First-principles data

[PET-OMAD-S (machine-learned potential)] Y2Ga3Al3N8 [Pm]: heat of formation = -1.1 eV per atom
[DFT-PBE] Fe6AlBiN2 [Fm-3m, cubic]: ρ = 8.387 g/cc, average nearest-neighbor distance = 2.111 angstrom, unit-cell parameter a = 7.799 angstrom, ⟨d⟩ from the Bi site to its 8 NNs = 2.757 angstrom
[HSEsol] Ge2SbAlTe5 [P3m1, trigonal]: calculated energy band gap = 0.0 eV
[vdW-DF] NbPF [Cmmm, orthorhombic], -2.4% uniaxial strain along [010]: calculated energy band gap = 0.0 eV
[WC] CrVBi2 [P-3m1, trigonal], +1.6% biaxial strain in the (0001) plane: average DOS within approximately ±0.2 eV of the Fermi level = 0.865 states/eV per atom, spin polarization near the Fermi level = 65.87 %, maximum spin magnetic moment on a single atom = 3.455 Bohr magnetons
[rev-vdW-DF2] Cu2SeBr2 [Pmmm], at 1 GPa: mean atomic volume = 25 Å3/atom
[SevenNet-l3i5 (machine-learned potential)] IrCu6Al [R-3m]: mean atomic volume = 13 Å3/atom
[DFT-PBEsol] ordered Mg0.25Cd0.5Zn0.25Se [Amm2, orthorhombic], -3.6% uniaxial strain along [100], other dimensions held: average nearest-neighbor distance = 2.493 angstrom, minimum distance from Cd to its nearest neighbors = 2.587 angstrom, d_max from Cd to its first coordination shell = 2.619 angstrom
[DFT-PBEsol] B2NP [P3m1, trigonal]: VRH shear modulus G = 190.4 GPa, Hill-averaged Young's modulus = 444.1 GPa, C11 = 458.0 GPa, C12 = 90.82 GPa, C13 = 63.00 GPa, C33 = 664.9 GPa
[DFT-PBEsol] Fe5Co2Pd2Pt [Amm2, orthorhombic]: average DOS within approximately ±0.2 eV of the Fermi level = 0.769 states/eV per atom, spin polarization near the Fermi level = -57.22 %, maximum spin magnetic moment on a single atom = 2.830 Bohr magnetons
[PET-OMat-S (machine-learned potential)] hexagonal Pt2Si, +2.4% uniaxial strain along [0001]: mean atomic volume = 15 Å3/atom; vs measured: unstrained Pt2Si (I4/mmm): volume = 15.49 Å³/atom (diffraction)
[EAM (force field)] CuCo2 [C2/m, monoclinic] (remark: without LO-TO splitting): highest optical phonon frequency at Γ = 307 1/cm